Q: What does PBEsol+DMFT give for CoPd4Ga5 (P4/mmm, tetragonal) (constrained to the CoPd4Al5 lattice)?
A: The maximum PM-phase persistent d-shell moment is 0.351 μB, the max. d-shell μ_inst is 1.358 μB and the mass enhancement m*/m is 1.244.

Task: estimate the SG4 result for Sr2Ni2SnSi3 (Cm) (+0.75% uniaxial strain along [100]).
Answer: density of electronic states g(E) within roughly 0.4 eV on either side of the Fermi level 0.463 states/eV per atom

Task: estimate the r²SCAN+rVV10 result for Co2AuAl4 (Imm2).
Answer: density of electronic states g(E) within roughly 0.2 eV on either side of the Fermi level 0.452 states/eV per atom

Q: What does HSE06 give for CuCd2ScTe4 (I-42m)?
A: The B0 is 42 GPa.

In experiments on unstrained NbC (Fm-3m), the volume is 11.16 Å³/atom (diffraction).
Task: estimate the MS-PBEl result for B1 columbium carbide (-0.8% isotropic strain within the (110) plane).
Answer: average volume per atom 11.1 A^3/atom

Task: estimate the r2SCAN result for K6Fe2O5 (Cm, monoclinic) (ε = +1.6% along [001], all other strain components zero).
Answer: net magnetization 0.00 μB/atom

Q: What does LDA give for MgHgZn2Te4 (Aem2, orthorhombic)?
A: The CBM effective mass is 0.06 m₀.

Task: estimate the r²SCAN+rVV10 result for Zr2Al3Ni (R-3m).
Answer: density of electronic states g(E) within roughly 0.2 eV on either side of the Fermi level 0.844 states/eV per atom

Task: estimate the PBEsol result for RbErS2 (R-3m) (-2% uniaxial strain along [1-100]).
Answer: net magnetization 0.75 μB/atom

Experimentally, CO2 (alpha-CO2 (cubic), Pa-3) has a highest zone-centre phonon of 2344 cm⁻¹ (film, 65 K, infrared transmission spectroscopy).
Q: What does rVV10 give for carbon dioxide phase III (+1.5% isotropic strain within the (010) plane) (remark: without LO-TO splitting)?
A: The highest Γ-point phonon frequency is 2293 cm^-1.

Task: estimate the r2SCAN result for Zr8Co3Cu (C222, orthorhombic) (+1% isotropic strain within the (010) plane).
Answer: lattice parameter a 5.455 Å, b-axis length 8.982 Å, cell parameter along the c axis 9.080 Å, mass density 7.242 g/cm^3, mean nearest-neighbour distance 2.706 Å and distance from zirconium to the closest atom in its first coordination shell 2.680 Å

Q: What does HSE12s give for Co3Fe3Cu2 (Cmmm, orthorhombic) (remark: doubtful: the cell isn't fully relaxed)?
A: The calculated Eg is 0.00 eV.

Task: estimate the PBEsol result for URhGa5 (P4/mmm, tetragonal).
Answer: formation energy from the elements -0.44 eV per atom

Q: What does r2SCAN give for Hf2TaVS8 (P3m1, trigonal) (constrained to the Hf2TaZrS8 lattice)?
A: The spin polarization near EF is 49.17 % and the largest atomic spin magnetic moment is 1.355 μB.

Task: estimate the PET-OMat-S (machine-learned potential) result for Cu2CoTiSe4 (I-42m, tetragonal).
Answer: B0 68 GPa

Task: estimate the r2SCAN result for CoIrHf3Si4 (Cm, monoclinic).
Answer: density of electronic states g(E) within roughly 0.2 eV on either side of the Fermi level 0.479 states/eV per atom

Task: estimate the HSE06 result for scandium sesquitelluride (R-3c, rhombohedral).
Answer: calculated direct gap Eg,dir 1.177 eV

Q: What does SevenNet-l3i5 (machine-learned potential) give for Ce2FeO4 (I4/mmm, tetragonal) (remark: doubtful: it relaxed to a cell whose proportions differ from the given one's by over 8%; without LO-TO splitting)?
A: The highest Γ-point phonon frequency is 574 cm^-1.

Q: What does DD-r²SCANH give for Sn2PtS6 (C2/m, monoclinic) (-1.5% isotropic strain within the (001) plane)?
A: The calculated direct gap Eg,dir is 2.498 eV.

Task: estimate the HSE06 result for ordered InBr0.8I0.2 (C2/m, monoclinic) (+3.6% [001]/[010] shear strain).
Answer: calculated direct gap Eg,dir 1.770 eV

Q: What does PBEsol+D3(BJ) give for GaIn4As2Sb3 (I-4m2, tetragonal) (+2% axial strain in the [100] direction)?
A: The calculated Eg is 0.00 eV.

Task: estimate the PBEsol result for rhombohedral perovskite LaCuO3 (+1% axial strain in the [11-20] direction).
Answer: density of electronic states g(E) within roughly 0.2 eV on either side of the Fermi level 0.262 states/eV per atom, strain-induced change in total energy 0.344 meV/atom and tension-positive uniaxial stress 1.049 GPa

Task: estimate the HSE06 result for Cu2ZnGeS4 (Ama2) (-3% biaxial strain in the (001) plane, other dimensions held).
Answer: mean nearest-neighbour distance 2.226 Å, distance from germanium to the closest atom in its first coordination shell 2.168 Å and maximum first-shell bond length around germanium 2.255 Å

Experiment gives YRu3B2 (P6/mmm) a = 5.471 Å (hexagonal CeCo3B2 type).
Task: estimate the r2SCAN result for YRu3B2 (P6/mmm, hexagonal).
Answer: lattice parameter a 5.474 Å, cell parameter along the c axis 3.022 Å, mass density 8.762 g/cm^3 and mean nearest-neighbour distance 2.325 Å

Task: estimate the r2SCAN result for MgBeZn4S6 (Cm, monoclinic).
Answer: average volume per atom 19.1 A^3/atom

Task: estimate the r2SCAN result for GeSc2S2Te2 (Pmm2).
Answer: formation energy from the elements -1.16 eV per atom

Q: What does LDA give for Ga2Al3NAs4 (R3m, rhombohedral) (remark: doubtful: it includes the strain energy of another functional's geometry)?
A: The formation energy from the elements is -0.45 eV per atom.

Q: What does MVS give for Cu3ZnTe4 (P-43m, cubic)?
A: The calculated Eg is 0.00 eV.

When unstrained YPt2B2C (LuNi2B2C type, I4/mmm) is measured, the band gap is 0 eV (a metal, no gap).
Task: estimate the HSE06 result for YPt2B2C (I4/mmm) (-1% uniaxial strain along [001]).
Answer: calculated Eg 0.00 eV

Q: What does MACE-MPA-0 (machine-learned potential) give for ZrPt3Ge4 (Pm, monoclinic)?
A: The arithmetic mean of the Voigt and Reuss shear moduli is 29.52 GPa, the isotropic Young's modulus in the Voigt–Reuss–Hill (VRH) scheme is 82.14 GPa, the Poisson's ratio from the Hill-averaged bulk and shear moduli is 0.391, the isotropic aggregate VP is 3.822 km s⁻¹, the speed of sound (shear waves, polycrystal) is 1.616 km s⁻¹ and the Debye temperature ΘD from the average sound velocity is 208.5 K.

Q: What does r2SCAN give for ScPt6Ag (P4/mmm, tetragonal) (+0.8% isotropic strain within the (001) plane)?
A: The lattice parameter a is 3.997 Å, the cell parameter along the c axis is 7.921 Å, the mass density is 17.37 g/cm^3, the mean nearest-neighbour distance is 2.806 Å, the distance from scandium to the closest atom in its first coordination shell is 2.799 Å and the maximum first-shell bond length around scandium is 2.826 Å.

Task: estimate the HSE06+BSE result for YbBr2 (P-3m1).
Answer: RI at 589 nm (incl. excitons) 1.965